Computed values

W (Im-3m) | DFT-PBEsol | electronic DOS in a window of about ±0.4 eV centered on the Fermi energy 0.471 states/eV per atom | shear modulus (VRH average) 157.0 GPa | Young's modulus (Voigt–Reuss–Hill average) 405.9 GPa | elastic tensor component C11 547.6 GPa | elastic tensor component C12 215.7 GPa | elastic tensor component C44 151.3 GPa; vs measured: shear modulus = 163.7 GPa (single crystal, 0 K, Hill average of ultrasonic pulse-echo single-crystal constants), Young's modulus = 400 GPa (wire), C11 = 501 GPa (cubic, single crystal, 293 K), C12 = 198 GPa (bcc, single crystal, 298 K), C44 = 160.7 GPa (single crystal, 300 K, adiabatic)
beta-GaS (P63/mmc) | r2SCAN+D3(BJ)-ATM | harmonic average of the effective mass of holes over crystal directions 0.503 m0
SnGeBr2I2 (P2/m), sheet, 2 layers | rVV10 | EA 4.43 eV
barium antimonate (BaSb₂O₆) (P-31m, no. 162), (11-20) surface plane, film thickness 8.1 Å | DFT-PBE | valence band maximum below the vacuum level 6.91 eV
Na3MnCAsO7 (P21/m) | optB86b-vdW | net spin moment 0.38 Bohr magnetons per atom
lanthanum niobate (LaNbO₄) (I4₁/a, no. 88), (001) surface plane, film thickness 14.7 Å | DFT-PBEsol | calculated electronic band gap 3.76 eV; vs measured: LaNbO4 (C2/c): optical gap = 4.35 eV (from a fit that allows for excitons, at an unstated temperature, by diffuse reflectance, on a powder)
Zn₂NiPt, (110)-oriented film, film thickness ca. 9 Å, Miller indices {101} in the underlying tetragonal lattice, Cu substitution at the outermost Ni positions | DFT-PBEsol | electronic DOS in a window of about ±0.2 eV centered on the Fermi energy 0.308 states/eV per atom
NbTaLi₂O₆ (R3, no. 146) | GW (G₀W₀@PBEsol) | calculated electronic band gap 5.14 eV
Al₄GaAs₄Sb(11-20) surface (R3m, no. 160), film thickness 6.2 Å | DFT-PBE | surface energy 0.64 J/m^2
MgB₂TiO₆ (R-3, no. 148), substitutional antimony impurity at the titanium site, 1 out of 4 | DFT-PBEsol | energy of substitution 6.05 eV
SnGeO₄(001) surface (I4₁/a, no. 88), film thickness 5.5 Å | PBEsol+D3 | EA 6.48 eV
CaSrSTe (R3m, no. 160) | DFT-PBE | enthalpy of formation -1.87 eV atom⁻¹
CrVCl₆, two-dimensional crystal | WC (remark: doubtful: it includes the strain energy of another functional's geometry) | enthalpy of mixing from the two-dimensional end members CrCl₃ and VCl₃ of the same structure type 14.10 meV per atom
HZO (HfZrO₄) (I4₁/a, no. 88), (110) surface plane, film thickness 5.4 Å | PET-MAD-S 1.6 (machine-learned potential) | surface energy 1.92 J/m^2
ZrHfSr₂O₆(001) surface (P2₁/c, no. 14), film thickness 8.8 Å | HSE06@PBE | calculated minimum direct band gap 5.103 eV
GaInSe₂ (P-3m1, no. 164), substitutional silicon impurity at the gallium site, -1.2% (0001) epitaxial strain, dopant fraction 1/8 | PBE+D3(BJ) | calculated ε(lowest unoccupied) − ε(highest occupied) 0.000 eV
Pd₄Y₃ (R-3, no. 148) | DFT-PBEsol | electronic DOS in a window of about ±0.4 eV centered on the Fermi energy 0.518 states/eV per atom
GaAl₃Sr₄Si₄H₄ (P3m1, no. 156) | PET-OMat-S (machine-learned potential) | shear modulus (VRH average) 41.96 GPa | Young's modulus (Voigt–Reuss–Hill average) 98.79 GPa | elastic tensor component C11 136.8 GPa | elastic tensor component C12 34.05 GPa | elastic tensor component C13 23.63 GPa | elastic tensor component C33 60.73 GPa
monoclinic zinc tungstate(010) surface, film thickness 11.4 Å | MS2 (remark: doubtful: it includes the strain energy of another functional's geometry) | surface energy 0.42 J/m^2
Al5AsSb4 (R3m), (11-20) surface, 8.6 Å film | DFT-PBEsol | EA 4.27 eV
monoclinic molybdenum ditelluride | MACE-MPA-0 (machine-learned potential) (remark: doubtful: it includes the strain energy of another functional's geometry) | enthalpy of formation -0.26 eV atom⁻¹; vs measured: formation enthalpy = -84 kJ/mol, or -0.2902 eV/atom (powder, 298.15 K, quoted from O'Hare and Hope)
Bi₃MgLi₄ (I4/mmm, no. 139) | DFT-r2SCAN | average volume per atom 22.9 Å3/atom
Al₂AgCo (P4/mmm, no. 123), substitutional nickel impurity at the cobalt site, -3% biaxial strain in the (001) plane (indexed on the ordered cell), 12.5% Ni doping | DFT-PBEsol (remark: doubtful) | total spin moment per cell 2.794 μB
Mg3ZnSe2S2 (Cmmm) | DFT-PBEsol | calculated electronic band gap 1.11 eV
lead selenide (PbSe) (I4/mmm, no. 139), neutral selenium-site vacancy, biaxial ε_∥ = +1% on (001), 32 atoms/cell | DFT-PBEsol | average outward movement of the atoms coordinating the defect site -0.035 angstrom | maximum atomic displacement in the host lattice 0.064 angstrom
AlInPAs(11-20) surface (R3m, no. 160), film thickness 4.1 Å | DFT-PBEsol | valence band maximum below the vacuum level 5.60 eV
Ni₂GeSi (Pmc2₁, no. 26) | DFT-PBEsol | a 3.388 angstrom | lattice constant b 5.640 angstrom | c lattice constant 5.222 angstrom | D_calc 7.258 g cm⁻³ | average nearest-neighbor distance ⟨d_NN⟩ 2.292 angstrom | minimum distance between any two atoms 2.268 angstrom
tetragonal molybdenum dioxide(001) surface, film thickness 8.0 Å | DFT-PBEsol | workfunction 3.92 eV; vs measured: MoO2 (P21/c): work function = 5.9 eV (photoemission spectroscopy)
PdAsP (Cc, no. 9) | DFT-HSE06 (remark: doubtful: it includes the strain energy of another functional's geometry) | PdAs₂–PdP₂ mixing energy (C2/c endmembers as reference) 23.05 meV per atom
Zn₂SSe(11-20) surface (R3m, no. 160), film thickness 5.8 Å | PBE+D3(BJ) (remark: doubtful: it includes the strain energy of another functional's geometry) | surface energy 0.63 J/m^2
AlAu₂Mg (P6₃/mmc, no. 194) | DFT-r2SCAN | electronic DOS in a window of about ±0.4 eV centered on the Fermi energy 0.211 states/eV per atom
HfVO4 (Cmmm), In substituting for Hf, 1 in 4 | DFT-PBEsol | energy of substitution 5.68 eV